MACE-MPA-0 (machine-learned potential) gives hexagonal InNi₂ (P6₃/mmc) a volume of 14 Å³/atom. When it is measured, the volume is 13.56 Å³/atom (diffraction).
r²SCAN gives Al₂GaLuO₆ (R3) a volume of 10 Å³/atom.